Calculated properties

Compound, Symmetry, Theory, Longitudinal speed of sound [km/s], Transverse speed of sound [km/s], Debye temperature [K], observed
Nb2AlC MAX phase, P63/mmc, revPBE+D3, 7.41, 4.39, 598, "longitudinal speed of sound = 7165 m/s (211 MAX phase), transverse speed of sound = 4.31 km/s (by ultrasonic pulse echo, on a polycrystal), Debye temperature = 540 K (polycrystal, calorimetric, low-temperature heat capacity)"
fcc Ca, Fm-3m, vdW-DF3-opt2, 4.03, 2.08, 199, "longitudinal speed of sound = 4180 m/s (α (Cu type, fcc)), transverse speed of sound = 2.49 km/s, Debye temperature = 234 K (fcc, 0 K, calorimetric)"
thiospinel CuRh2S4, -, BLYP, 5.13, 2.57, 326, -
BaIrO3, Pm-3m, revPBE+D3, 5.17, 2.65, 374, "BaIrO3 (3C): Debye temperature = 335 K (calorimetric, low-temperature specific heat)"